Simulation summary

Ge1 Mg2 P4 Si1 [I-4]; GGA-PBEsol; hole mass (harmonic mean over directions) 0.335 m_e; shear modulus (Hill average) 30.94 GPa; Young's modulus (Hill average) 81.16 GPa; elastic constant C11 114.1 GPa; elastic constant C12 52.48 GPa
SC16 GaAs [Pa-3], +1% uniaxial strain along [001]; r²SCAN (remark: without LO-TO splitting); top optical phonon 253 cm⁻¹ [expt.: unstrained GaAs (F-43m): highest zone-centre phonon = 269 cm⁻¹ (far-infrared ellipsometry)]
cubic iron(II,III) oxide, +1.5% uniaxial strain along [001]; r²SCAN; density 5.078 g/cm³; mean distance to the nearest neighbour 1.963 Å; shortest distance from Fe to its first shell of neighbours 1.925 Å; longest distance from Fe to its first shell of neighbours 2.076 Å; mean transverse strain -0.553 % [expt.: unstrained Fe3O4 (magnetite, Fd-3m): density = 5.2 g/cm³ (synthetic)]
Al4 As4 Ga1 P1 [Imm2], at 6 GPa; GGA-PBEsol; lowest optical phonon at the zone centre (negative if imaginary) 68.18 cm⁻¹
Bi1 Ge1 Te2 [R-3m]; r²SCAN; lowest optical phonon at the zone centre (negative if imaginary) 33.38 cm⁻¹
Ag1 S2 Sc1 [P3m1]; LDA; mean electron mass 0.76 electron masses
IrAl [Pm], on the lattice of AgAl; r²SCAN+SOC (remark: doubtful: the average over energy may be far from the value at the Fermi level itself, and can even change the other way); density of states within about 0.2 eV of the Fermi level 0.388 states/eV per atom
Ag2 Ba1 Ca1 P2 [P-3m1]; GGA-PBEsol; volume 22 Å³ per atom
Bi1 S2 Ti1 [P-6m2]; TM; net moment 0.2 μB per atom
Ag1 Cu2 Y3 [P4/mmm]; WC; calculated band gap 0.0 eV
Mn4 Nb1 Pb1 [F-43m]; MS-B86bl (remark: doubtful); energy of formation 0.2 eV per atom
Fe1 Ge1 La3 [P4mm]; AM05; energy of formation -0.2 eV per atom
Zn2TiPbO6 [R3]; WC; elastic Debye temperature 444.7 K
Cd4HgS4Te [Imm2], +2% biaxial strain in the (001) plane; HSE; longest distance from S to its first shell of neighbours 2.589 Å; strain normal to the (001) plane -2.957 %
Hf1 Nb5 Pd2 [Immm]; HSE12; density of states within about 0.4 eV of the Fermi level 0.740 states/eV per atom
In3GaTeS3 [Pm], +1.5% biaxial strain in the (001) plane, other dimensions held; HSE; calculated smallest direct gap 2.060 eV
PrIrSi [P4/nmm]; GGA-PBEsol; density 10.39 g/cm³; mean distance to the nearest neighbour 2.638 Å; lattice constant a 4.052 Å; lattice constant c 7.033 Å; mean distance from the Ir site to its 4 nearest neighbours 2.441 Å
Cu2 Ga2 Hg2 S5 Te1 [P1]; r²SCAN (remark: without LO-TO splitting); top optical phonon 349 cm⁻¹
Ag1 Mo1 Ru1 [I4mm]; GGA-PBEsol; bulk modulus 177 GPa
HfSb2 [I4/mcm]; GGA-PBEsol (remark: without LO-TO splitting); top optical phonon 204 cm⁻¹
C1 Sn7 [Pm], +3.6% shear strain between [001] and [010]; r²SCAN; mean distance to the nearest neighbour 2.523 Å; shortest distance from C to its first shell of neighbours 2.223 Å; longest distance from C to its first shell of neighbours 2.460 Å
Au1 Sb1 [I4/mmm]; HSE (remark: doubtful: it includes the strain energy of another functional's geometry); energy of formation 0.0 eV per atom
Lu1 Pd2 Sn1 [Fm-3m]; HSE; density of states within about 0.2 eV of the Fermi level 0.347 states/eV per atom; mean Fermi velocity 7.349 10⁵ m/s
As2 In5 N1 P2 [R3m], -2.4% biaxial strain in the (0001) plane, other dimensions held; GFN1-xTB (tight binding); energy relative to the unstrained cell 12.74 meV/atom; mean in-plane stress, positive in tension -3.545 GPa